DFT results

[PBEsol] GaFe8 (space group I4/mmm), (110) slab, 17.9 Å film: E_surf = 3.03 J m⁻²
[PET-OMAD-S (machine-learned potential)] Pt3IrSb8 (space group R-3), neutral He interstitial, 24-atom cell, from the pure elements: ΔEf = 1.95 eV
[HSE06] MnCs2F2Cl4 (space group I4/mmm), (100) slab, 3.4 Å film: theoretical band gap = 2.39 eV
[vdW-DF-C09] IrCaO4 (space group C2/c): magnetic moment per atom = 0.17 μB per atom
[rVV10] TaHfSe2Te2 (space group P2/m) (remark: without LO-TO splitting): highest optical phonon frequency at Γ = 210 cm^-1
[rev-vdW-DF2] AgYBaTe3 (space group Cmcm): theoretical widest band gap in the vicinity of the Fermi level = 0.731 eV, theoretical energy separation between the highest filled and lowest empty states = 0.731 eV
[PBEsol] Bi2CuTi4 (space group I4/mcm), (100) slab, 10.5 Å film: theoretical band gap = 0.00 eV
[PBEsol] ZnMgO2 (space group P-6m2): static εr = 11.4
[rMS-RPBEl] Mg5GaSn (space group P4/mmm), neutral Ga-on-Sn antisite, 28-atom cell: electronic density of states near the Fermi level (within about 0.4 eV) = 0.308 states/eV per atom
[PET-OMAD-S (machine-learned potential)] Zr2Hf3CN4 (space group I4/mmm): ΔHf = -1.79 eV atom⁻¹
[r2SCAN+D3(BJ)] BaSrBiAt (space group R3m), neutral Sr vacancy, 28-atom cell: net magnetic moment of the simulation cell (spin only) = 2 μ_B, maximum site-projected spin moment = 0.356 μ_B
[HSE06] BiTaO4 (space group Cm): average volume per atom = 15.3 Å³ per atom [lab value: BiTaO4 (Pnna): volume = 13.72 Å³/atom (diffraction)]
[mBEEF] Ga2In3Te5 (space group C2/m): electronic density of states near the Fermi level (within about 0.4 eV) = 0.409 states/eV per atom
[HSE06] Li2BaSrSb2 (space group P-3m1), (11-20) surface, 9.7 Å film: valence band maximum below the vacuum level = 3.64 eV
[r²SCAN] AlTaTi, thin film exposing the (10-10) face, about 8 Å thick, with In for the outermost Al: theoretical band gap = 0.00 eV
[HSE06] Cr2RhRuP4 (space group Pm) (remark: not the ground state; doubtful: the cell isn't fully relaxed): electronic density of states near the Fermi level (within about 0.4 eV) = 0.246 states/eV per atom, degree of spin polarisation around EF = -20.30 %, maximum site-projected spin moment = 2.695 μ_B
[r²SCAN] In8Ag (space group I4/mmm), (110) slab, 13.9 Å film: E_vac − EF = 4.18 eV
[r²SCAN] SnHfO4 (space group Pmmm): theoretical widest band gap in the vicinity of the Fermi level = 2.717 eV, theoretical energy separation between the highest filled and lowest empty states = 2.717 eV
[HLE17] CsHSe (space group R3m), (11-20) surface, 11.2 Å film: EA = 1.63 eV
[PBEsol] Ir4La2GeSi3 (space group P-4m2): electronic density of states near the Fermi level (within about 0.4 eV) = 0.522 states/eV per atom
[SG4] Sn5Ge2Si9 (space group P1), neutral Si vacancy (site 6 of 9), 32-atom cell, from the pure elements (remark: doubtful: it includes the strain energy of another functional's geometry): ΔEf = 1.53 eV
[HSE06+D3(BJ)] HfSTe (space group P3m1), nanosheet, 1 layer (remark: doubtful): valence band maximum below the vacuum level = 4.93 eV
[vdW-DF-cx] AuPtCa2 (space group Fm-3m), Na substitutional on Ca, 1 in 16 (remark: doubtful: it includes the strain energy of another functional's geometry): substitutional energy = 1.27 eV
[SevenNet-l3i5 (machine-learned potential)] NbHfN2 (space group P-6m2), neutral Nb antisite on the Hf site (site 1 of 2), 48-atom cell, from the pure elements: ΔEf = 1.45 eV
[PBEsol] AuAgNa2Te2 (space group P-6m2): electronic density of states near the Fermi level (within about 0.2 eV) = 0.028 states/eV per atom, GH = 12.69 GPa, polycrystalline Young's modulus (Hill) = 33.84 GPa, elastic constant C11 = 98.74 GPa, elastic constant C12 = 66.38 GPa, elastic constant C13 = 13.83 GPa
[HISS] Sn4In2CuAu (space group P3m1): electronic density of states near the Fermi level (within about 0.4 eV) = 0.394 states/eV per atom
[HSE06] majindeite (Mo3Mg2O8) (remark: doubtful: this method may have relaxed the cell to another structure than the given one): theoretical widest band gap in the vicinity of the Fermi level = 1.906 eV, theoretical energy separation between the highest filled and lowest empty states = 1.906 eV
[r2SCAN+D3(BJ)-ATM] MgYPt4Al2 (space group R-3m), (11-20) surface, 4.3 Å film (remark: doubtful: it includes the strain energy of another functional's geometry): E_surf = 1.63 J m⁻²
[r²SCAN] 24R-SiC (space group R3m), Re substituting for Si (site 6 of 8), 12.5% Re: a-axis lattice constant = 3.070 angstrom, c = 62.09 angstrom, ⟨dNN⟩ (dopant site, 4-fold coordination) = 2.045 angstrom, relative change in mean atomic volume = 2.171 %
[PBEsol] Cu3AsS2Se2 (space group C2), P substitutional on As, 1 in 4: electronic density of states near the Fermi level (within about 0.4 eV) = 0.285 states/eV per atom
[r²SCAN] Zr2SnSTe4Se (space group Cm) (remark: doubtful: it relaxed to a cell whose proportions differ from the given one's by over 8%): K0 = 18 GPa
[r²SCAN] La2Se3S (space group Imm2): E_mix (ref. LaSe2 and LaS2, both Immm) = 27.99 meV atom⁻¹